Task: estimate the DFT (r2SCAN) result for olivine-type LiMgPO4.
Answer: formation energy -2.77 eV/atom

Q: What does DFT (r2SCAN) give for Ti2FeRu2Rh3B2 (space group Pbam)?
A: The bulk modulus is 249 GPa.

Q: What does r²SCAN+rVV10 give for TiTa3O6 (space group R-3) (remark: no self-trapped carrier was found)?
A: The electron self-trapping energy is 0.00 eV.

Q: What does DFT (r2SCAN) give for NbO (space group Pm-3m)?
A: The shear modulus is 158 GPa and the Young's modulus is 394 GPa.

Task: estimate the DFT (r2SCAN) result for a (321)-oriented A15 Zr3Au surface.
Answer: surface energy 1.91 J/m2

Q: What does hybrid DFT (HSE06) give for Sr4Zr3O10 (space group Pbca)?
A: The calculated least direct gap is 5.37 eV and the calculated band gap with spin-orbit coupling is 5.31 eV.

Task: estimate the DFT (r2SCAN) result for monoclinic BiSbO4 (no spin).
Answer: density 7.69 g/cm³ and cohesive energy 3.78 eV/atom

Q: What does r²SCAN+rVV10 give for HgGaSbTe (space group Pmm2)?
A: The volume is 31.6 Å³/atom.

Task: estimate the DFT (r2SCAN) result for TbRh2Ge2 (space group I4/mmm).
Answer: volume 17.4 Å³/atom
When it is measured, the volume is 17.43 Å³/atom (diffraction).

Task: estimate the DFT-PBEsol result for BaNi3Si2 (space group P63/mmc).
Answer: volume 16.4 Å³/atom

Task: estimate the DFT (r2SCAN) result for K3BiO3 (space group I-43m).
Answer: electronic permittivity by r2SCAN 2.99

Q: What does DFT (LDA) give for Rb2BaTa2O7 (space group I4/mmm)?
A: The net magnetic moment is 0.00 μB/atom.

Q: What does DFT (r2SCAN) give for the (100) surface of Ba4As3 (space group I-43d) (remark: on (100), nearest to As and Ba)?
A: The barrier to splitting adsorbed H2 in r2SCAN is 0.15 eV, the barrier to splitting gaseous H2 in r2SCAN is 0.049 eV, the energy of H2's fragments side by side in r2SCAN is -0.22 eV and the transition-state energy for splitting H2 in r2SCAN is 0.05 eV.

Task: estimate the DFT (r2SCAN) result for a (121)-oriented orthorhombic Mo2C surface.
Answer: surface energy 2.81 J/m2

Q: What does the study of a defect (r²SCAN, against HSE06's band edges) give for Co on Te's site in TeSeO4 (space group Ima2)?
A: The defect's formation energy in mid-gap, under the growth that favours it is 0.57 eV and the defect's formation energy in mid-gap on its cheapest site, under the growth that favours it is 0.56 eV.

Q: What does DFT (r2SCAN) give for PdSi15C16 (space group Cm)?
A: The volume is 10.6 Å³/atom.

Task: estimate the HSEsol result for Ag16ZnBe7Si8Te32 (space group I-4).
Answer: calculated band gap 1.69 eV

Task: estimate the DD-r²SCANH with spin-orbit coupling result for half-Heusler TiPdSn (space group F-43m).
Answer: calculated band gap 0.71 eV

Q: What does DFT (r2SCAN) give for the (101) surface of Bi3AuO6 (space group P2/m)?
A: The surface energy is 0.49 J/m2.

Task: estimate the DFT (r2SCAN) result for a (310)-oriented Gd3(BO3)2F3 surface (space group C2/c).
Answer: surface energy 0.78 J/m2

Task: estimate the DFT (r2SCAN) result for FeBe8Ge3Si4P16 (space group I-4).
Answer: formation energy -0.34 eV/atom

Task: estimate the DFT (r2SCAN) result for BaCrO4 (space group I41/a).
Answer: density 4.48 g/cm³, energy above competing phases 28 meV/atom and cohesive energy 5.35 eV/atom
In experiments on BaCrO4 (Pnma), the density is 4.498 g/cm³ (293 K).

Q: What does the study of a defect in DD-RSH-CAM (with r²SCAN's lattice and size correction) give for a Mn dopant on an Al site in alpha-Al2O3 (space group R-3c)?
A: The defect's donor level by DD-RSH-CAM, below the conduction-band bottom is 7.18 eV and the defect's acceptor level by DD-RSH-CAM, above the valence-band top is 4.50 eV.

Task: estimate the DFT (r2SCAN) result for Hf2TiO6 (space group P21/c).
Answer: shear modulus 82 GPa and Young's modulus 216 GPa

Q: What does DFT (r2SCAN) give for the (111) surface of Ti3Ir3Al2 (space group P4/mmm)?
A: The surface energy is 2.18 J/m2.

Q: What does DFT-PBEsol give for Hf3ZrN4 (space group P63/mmc)?
A: The bulk modulus is 278 GPa.

Task: estimate the DFT (r2SCAN) result for a neutral O monovacancy in Ni2Co3O8 (space group Imm2) (O-rich).
Answer: formation energy 1.98 eV

Task: estimate the r²SCAN+rVV10 result for a (110)-oriented L21 YbAu2In surface.
Answer: work function 3.77 eV

Task: estimate the r²SCAN+rVV10 result for LiEu2Mg (space group P4/mmm).
Answer: shear modulus 13 GPa and Young's modulus 31 GPa

Q: What does the study of doping limits (r²SCAN, against HSE06's band edges) give for Cu2HgGeSeS3 (space group Cm)?
A: The n-type doping limit below the conduction-band bottom is 0.141 eV and the p-type doping limit above the valence-band top is 0.17 eV.

Task: estimate the hybrid DFT (HSE06) result for Cd8Te7Se (space group F-43m).
Answer: complexity factor of the holes in HSE06 1.9, hole mass in HSE06, in the lightest direction 0.53 mₑ, hole mass in HSE06, in the heaviest direction 0.53 mₑ, least vertical distance from the holes' band to the next, near its edge, in HSE06 0.00 eV, assured complexity factor of the holes in HSE06 1.9 and assured density-of-states mass of the holes in HSE06 0.81 mₑ

Q: What does DFT (r2SCAN) give for a (001)-oriented Bi4Se5S surface (space group C2/m)?
A: The adsorption energy of whole H2 in r2SCAN is -0.06 eV.